Simulation summary

Crystal & Space group & System & measured & Theory & Remark & Result \\
\hline
Zr$_2$AgAl & I4/mmm & on the lattice of Zr2ZnAl & - & GGA-PBEsol & doubtful & product of resistivity and electron mean free path along the c direction 16.52 10⁻¹⁶ Ω m² \\
Mg$_2$Cd$_3$Se$_2$Te$_3$ & Imm2 & at 8 GPa & - & r²SCAN & - & longest center-to-vertex distance in the Mg coordination polyhedron 2.654 Å; (V − V$_0$)/V$_0$ -12.93 % \\
KSrSb & P6$_3$/mmc & - & - & GGA-PBEsol & - & softest optical mode frequency at q = 0 (negative if unstable) 69.92 cm^-1; average lattice thermal conductivity at room temperature 1.597 W m⁻¹ K⁻¹; lattice contribution to the thermal conductivity normal to the c axis at room temperature 1.565 W m⁻¹ K⁻¹; lattice thermal conductivity parallel to c (300 K) 1.662 W m⁻¹ K⁻¹; isotropic average of the lattice thermal conductivity tensor at room temperature in the absence of isotopic disorder 1.605 W m⁻¹ K⁻¹ \\
TiMoNiAu & P4mm & - & - & SevenNet-l3i5 (machine-learned potential) & doubtful: the cell is unstable against strain in DFT & bulk modulus B 140 GPa \\
strontium peroxide (SrO$_2$) & Cmcm & -1% biaxial strain in the (001) plane & unstrained SrO2 (I4/mmm): volume = 13.76 Å³/atom (diffraction) & GGA-PBEsol & - & V/N 17 Å3/atom \\
Ga2Al2As3P & R3m & - & - & GGA-PBEsol & - & softest optical mode frequency at q = 0 (negative if unstable) 53.59 cm^-1; average lattice thermal conductivity at room temperature 30.80 W m⁻¹ K⁻¹; lattice contribution to the thermal conductivity normal to the c axis at room temperature 35.05 W m⁻¹ K⁻¹; isotropic average of the lattice thermal conductivity tensor at room temperature in the absence of isotopic disorder 31.22 W m⁻¹ K⁻¹ \\
Ta$_2$NbSi$_3$C$_6$ & P3m1 & - & - & PBEsol+DMFT & - & maximum dynamically screened moment of a d shell in the paramagnetic state 0.107 μ_B; maximum instantaneous local moment of a d shell 1.608 μ_B; mass enhancement factor 1.027 \\
Zn$_2$ZrO$_4$ & C2/m & - & - & r²SCAN & - & V/N 13 Å3/atom \\
HfZrTa2V4Ge4 & I4mm & - & - & PBEsol+DMFT & - & computed band gap 0.0 eV \\
D019 Ti$_3$Sn & P6$_3$/mmc & - & - & CHGNet 0.3.0 (machine-learned potential) & without LO-TO splitting & highest optical phonon frequency at Γ 216 cm^-1 \\
Cu$_3$Sn$_2$ & C2/m & - & - & HISS+SOC & - & electronic DOS in a window of about ±0.2 eV centered on the Fermi energy 0.237 states/eV per atom \\
NaSr$_2$LaSe$_4$ & P2/m & on the lattice of NaSr2LaS4 & - & HSE06 & - & computed E$_g$ (direct) 2.054 eV \\
ScSbF$_6$ & C2/m & on the lattice of InSbF6 & - & GGA-PBEsol & without LO-TO splitting & highest optical phonon frequency at Γ 576 cm^-1 \\
Al$_4$N$_3$As & R-3m & - & - & PET-OMAD-S (machine-learned potential) & without LO-TO splitting & highest optical phonon frequency at Γ 745 cm^-1 \\
W$_3$Mo$_3$Al$_2$ & R32 & - & - & HSE06 & - & formation enthalpy -0.2 eV per atom \\
LaNiBi & F-43m & - & - & r²SCAN & - & hole effective mass (harmonic mean over directions) 0.172 m_0 \\
K2BrCl & P-6m2 & - & - & r²SCAN & - & ⟨ε$_∞$⟩ 2.036; direction-averaged n(0) 1.427; extraordinary minus ordinary refractive index 0.032 \\
AlHf4N4 & I4/m & on the lattice of ScHf4N4 & - & r²SCAN-L & - & electronic DOS in a window of about ±0.2 eV centered on the Fermi energy 0.324 states/eV per atom \\
rhombohedral aluminium carbide & R-3m & -1% biaxial strain in the (10-10) plane & unstrained Al4C3 (R-3m): band gap = 2.3 eV (single crystal, optical absorption) & optB88-vdW & - & computed band gap 1.3 eV \\
In$_2$Au$_4$SbBi & Fmmm & - & - & HSE06 & doubtful: it relaxed to a cell whose proportions differ from the given one's by over 8% & electronic DOS in a window of about ±0.2 eV centered on the Fermi energy 0.327 states/eV per atom \\
2H-silicon carbide & - & +0.8% biaxial strain in the (11-20) plane & unstrained SiC (cubic, F-43m): smallest direct gap = 6.0 eV (300 K) & r²SCAN & - & computed E$_g$ (direct) 4.462 eV \\
Y$_3$Au$_2$Ga & P4/mmm & -0.75% uniaxial strain along [100] & - & HSE12s+SOC & - & electronic DOS in a window of about ±0.2 eV centered on the Fermi energy 0.460 states/eV per atom; E(ε) − E(0) 0.240 meV per atom; σ (uniaxial, tension positive) -0.657 GPa \\
trichromium silicide (Cr$_3$Si) & Pm-3n & -3.6% biaxial strain in the (001) plane & - & HSE06 & without LO-TO splitting & highest optical phonon frequency at Γ 508 cm^-1 \\
AgSn2 & Fm-3m & - & - & OFR2 & - & computed band gap 0.0 eV \\
GaAl4N2P3 & I-4m2 & +0.8% biaxial strain in the (001) plane & - & r²SCAN & - & out-of-plane strain normal to (001) -0.967 % \\
beta-tin & I4$_1$/amd & - & band gap = 0 eV (a metal, no gap) & HISS+SOC & - & computed band gap 0.0 eV \\
Bi$_4$Sb$_2$S$_3$ & P-3m1 & +2.25% biaxial strain in the (0001) plane & - & TASK & - & computed band gap 0.9 eV \\
Hf2InN2 & P2/m & - & - & rVV10 & - & V/N 17 Å3/atom \\
Sc$_2$In$_3$YN$_6$ & C2/m & - & - & r²SCAN & without LO-TO splitting & highest optical phonon frequency at Γ 609 cm^-1 \\
Zn$_2$Ga$_3$AlO$_8$ & R-3m & - & - & r²SCAN & - & effective mass of electrons 0.29 m_0 \\
nickel niobate (NiNb$_2$O$_6$) & C2/m & - & NiNb2O6 (columbite-type orthorhombic, Pbcn): band gap = 2.2 eV & HSE06 & - & computed band gap 4.2 eV \\
Si$_2$CGe & Pmn2$_1$ & - & - & GGA-PBEsol & - & electronic DOS in a window of about ±0.2 eV centered on the Fermi energy 0.171 states/eV per atom \\